According to GGA-PBE, Hf3Si2 [P4/mbm] has a formation energy of -0.79 eV atom⁻¹.
According to HSE06+D3, pyrite-type RhSe2 has a formation energy of -0.58 eV atom⁻¹.
Experimentally, HfMn2 (P63/mmc) has a formation enthalpy of -61 kJ/mol (give or take 0.021, by direct synthesis calorimetry). At the r2SCAN+D4 level, C14 Laves phase HfMn2 shows a formation energy of -0.19 eV atom⁻¹.
According to r2SCANh, BeTe [F-43m] has a formation energy of -0.50 eV atom⁻¹.
Experimentally, BaB6 (Pm-3m) has a formation enthalpy of -79.6 kcal/mol (298 K). At the AM05 level, BaB6 [Pm-3m] shows a formation energy of -0.42 eV atom⁻¹.
At the r2SCAN0 level, Pb2(VO)3(SeO3)5 [Pnma] shows a formation energy of -1.55 eV atom⁻¹.
At the revTPSS level, iseite (Mn2Mo3O8) shows a formation energy of -1.79 eV atom⁻¹.
According to r2SCAN0, K2ZnSn2Se6 [P4/ncc] has a formation energy of -0.93 eV atom⁻¹.
At the PBE0 level, trirutile CoSb2O6 shows a formation energy of -1.49 eV atom⁻¹.
According to BLYP, BaFeSi4O10 [P4/ncc] has a formation energy of -2.72 eV atom⁻¹.
At the r²SCAN level, type-II clathrate Na3Si17 shows a formation energy of 0.00 eV atom⁻¹.
When MnTe2 (Pa-3) is measured, the formation enthalpy is -125.6 kJ/mol, or -0.4339 eV/atom. At the B3LYP level, pyrite-type MnTe2 [Pa-3] shows a formation energy of -0.47 eV atom⁻¹.
In the lab, CoP (Pnma) shows a formation enthalpy of -125.6 kJ/mol (298 K, relative to white phosphorus). At the vdW-DF-cx level, MnP-type CoP shows a formation energy of -0.66 eV atom⁻¹.
At the r2SCAN+rVV10 level, weissbergite (TlSbS2) shows a formation energy of -0.42 eV atom⁻¹.
Measurements on Mg2Cu (Fddd) find a formation enthalpy of -26.4 kJ/mol (powder, solution calorimetry in liquid tin). At the B3LYP level, Mg2Cu [Fddd] shows a formation energy of -0.18 eV atom⁻¹.
When Nb5Si3 (I4/mcm) is measured, the formation enthalpy is -0.6287 eV/atom (298 K). According to HSE, Nb5Si3 [I4/mcm] has a formation energy of -0.82 eV atom⁻¹.